With PBEsol, we obtain for pyrophanite (TiMnO3) (remark: not the ground state) a largest on-site spin moment of 4.297 Bohr magnetons. Experimentally, TiMnO3 (R-3) has an ordered moment of 4.529 μB (for Mn, 5 K, neutron powder diffraction).
Calculations on EuAg5 (P6/mmm) (-1% (0001) biaxial strain) with PBE yield a largest on-site spin moment of 6.605 Bohr magnetons, an energy difference ΔE with respect to the unstrained lattice of 1.418 meV per atom and a mean biaxial stress (tension positive) of -1.080 GPa.
Calculations on Eu4Rh3Ga16 (P4/mmm) with PBE+U yield a largest on-site spin moment of 6.680 Bohr magnetons.
Calculations on BaYCr2O6 (P-1) with PBE+U yield a largest on-site spin moment of 2.870 Bohr magnetons.